DFT results

According to r2SCAN, Ta2Nb4As3P3 (Cm) has a unit-cell parameter a of 12.08 Å, a lattice constant b of 3.413 Å and a cell length c of 10.12 Å.
According to HSE06, a Tl substitutional on In (Tl_In) in tetragonal copper indium telluride (I-42d, tetragonal) (1 of 10 replaced) has a unit-cell parameter a of 6.254 Å, a cell length c of 12.55 Å, an average bond length at the dopant site (4 nearest neighbors) of 2.870 Å and a volume change per atom of 0.300 %.
At the PBEsol level, a Si substitutional on In (Si_In) (6-fold site) in rhombohedral CaMnIn4Se8 (R3m, rhombohedral) (1 of 8 replaced) shows a unit-cell parameter a of 8.029 Å, a cell length c of 19.50 Å, an average bond length at the dopant site (6 nearest neighbors) of 2.564 Å and a volume change per atom of -1.863 %.
At the PBEsol level, a (100) film of HfZrTa2Si2 (about 8 Å thick) shows a unit-cell parameter a of 3.807 Å, a lattice constant b of 14.55 Å, a mean NN distance of 2.690 Å and a thickness d from the bottommost to the topmost atom of 6.039 Å.
According to r2SCAN, a Co substitutional on Hg (Co_Hg) in cubic mercuric telluride (F-43m, cubic) (1 of 16 replaced) has a unit-cell parameter a of 6.530 Å, an average bond length at the dopant site (4 nearest neighbors) of 2.605 Å and a volume change per atom of -1.919 %.
At the r2SCAN level, a Co substitutional on Zn (Co_Zn) (site 2 of 2) in 4H-zinc sulphide (1 of 16 replaced) shows a unit-cell parameter a of 3.804 Å, a cell length c of 12.46 Å, an average bond length at the dopant site (4 nearest neighbors) of 2.304 Å and a volume change per atom of -0.317 %.
According to r2SCAN, a Hf substitutional on Sc (Hf_Sc) in cubic ScFe4Ga (F-43m, cubic) (1 of 4 replaced) has a unit-cell parameter a of 6.900 Å, an average bond length at the dopant site (16 nearest neighbors) of 2.889 Å and a volume change per atom of -0.922 %.
As measured, La2W3O12 (C2/c) has a = 7.871, b = 11.828, c = 11.643 Å (powder XRD, on the paper's own axes). According to r2SCAN, monoclinic lanthanum(III) tungstate (C2/c, monoclinic) has a unit-cell parameter a of 7.902 Å, a lattice constant b of 11.84 Å, a cell length c of 11.71 Å and a cell angle beta (conventional cell) of 109.4 °.
According to PBEsol, Mn substituting for Ti in TiCoSi (P-62m) (16.7% Mn) has a unit-cell parameter a of 5.950 Å, a cell length c of 3.638 Å, an average bond length at the dopant site (15 nearest neighbors) of 2.756 Å and a volume change per atom of -1.803 %.
At the r2SCAN level, Zn substituting for Li in LiFeSiO4 (Pc) (1 in 4) shows a unit-cell parameter a of 5.004 Å, a lattice constant b of 5.514 Å, a cell length c of 7.826 Å, an average bond length at the dopant site (4 nearest neighbors) of 1.955 Å and a volume change per atom of 1.315 %.
At the r2SCAN level, a Zr substitutional on La (Zr_La) in tetragonal LaPtBN (P4/nmm, tetragonal) (1 of 8 replaced) shows a unit-cell parameter a of 3.808 Å, a cell length c of 7.810 Å, an average bond length at the dopant site (5 nearest neighbors) of 2.436 Å and a volume change per atom of -2.171 %.
At the HSE06 level, rhombohedral RbLi2AsCl6 (R-3, rhombohedral) shows a unit-cell parameter a of 6.397 Å, a cell length c of 23.54 Å, a crystallographic density Dx of 2.311 g/cm^3, a mean NN distance of 2.584 Å and an average nearest-neighbor distance around Li (CN = 6) of 2.577 Å.
According to r2SCAN, a Pt substitutional on Co (Pt_Co) in tetragonal HfCo2Al5 (I4/mmm, tetragonal) (1 of 8 replaced) has a unit-cell parameter a of 3.955 Å, a cell length c of 14.65 Å, an average bond length at the dopant site (12 nearest neighbors) of 2.635 Å and a volume change per atom of 1.420 %.
At the r2SCAN level, tetragonal BaLa4Mg (P4/mmm, tetragonal) shows a unit-cell parameter a of 3.865 Å, a cell length c of 15.50 Å, a crystallographic density Dx of 5.141 g/cm^3, a mean NN distance of 3.595 Å and an average nearest-neighbor distance around Ba (CN = 12) of 4.095 Å.
According to r2SCAN, an isolated sheet of Ni5AlSe2 has a unit-cell parameter a of 3.545 Å and a thickness d from the bottommost to the topmost atom of 6.495 Å.
According to r2SCAN, In substituting for Ga in SC16 GaAs (Pa-3) (1 in 16) has a unit-cell parameter a of 6.994 Å, an average bond length at the dopant site (4 nearest neighbors) of 2.637 Å and a volume change per atom of 1.394 %.
At the r2SCAN level, monoclinic Zn3Al2Zr3N8 (Cm, monoclinic) shows a unit-cell parameter a of 11.37 Å, a lattice constant b of 6.852 Å and a cell length c of 5.278 Å.
In the lab, PdNiGe (P4/nmm) shows a = 3.595, c = 6.272 Å (PbFCl type, X-ray diffraction). According to r2SCAN, PdNiGe (P4/nmm) has a unit-cell parameter a of 3.611 Å and a cell length c of 6.210 Å.
According to r2SCAN, Ga substituting for Ge in Ca2PtGe3 (P6/mmm) (1 in 12) has a unit-cell parameter a of 8.467 Å, a cell length c of 4.232 Å, an average bond length at the dopant site (3 nearest neighbors) of 2.433 Å and a volume change per atom of 0.407 %.
According to r2SCAN, tetragonal TaRu2RhAl2 (P4mm, tetragonal) has a unit-cell parameter a of 3.025 Å and a cell length c of 18.56 Å.
At the r2SCAN level, a Nb substitutional on Ti (Nb_Ti) (3-fold site) in rhombohedral Ti2WC2 (R3m, rhombohedral) (1 of 14 replaced) shows a unit-cell parameter a of 3.043 Å, a cell length c of 21.79 Å, an average bond length at the dopant site (3 nearest neighbors) of 2.118 Å and a volume change per atom of 0.475 %.
According to r2SCAN, monoclinic TaMo4Si3 (C2/c, monoclinic) has a unit-cell parameter a of 10.88 Å, a lattice constant b of 9.670 Å and a cell length c of 4.981 Å.
At the r2SCAN level, a Ru substitutional on Fe (Ru_Fe) (next to 1 B, 4 Fe, 1 Nb and 4 Ta) in orthorhombic TaNbFe2B2 (Amm2, orthorhombic) (1 of 10 replaced) shows a unit-cell parameter a of 3.077 Å, a lattice constant b of 3.224 Å, a cell length c of 14.02 Å, an average bond length at the dopant site (10 nearest neighbors) of 2.655 Å and a volume change per atom of 0.817 %.
According to r2SCAN, triclinic Hg2Mo2O7 (P-1, triclinic) has a unit-cell parameter a of 7.075 Å, a lattice constant b of 7.172 Å and a cell length c of 8.172 Å.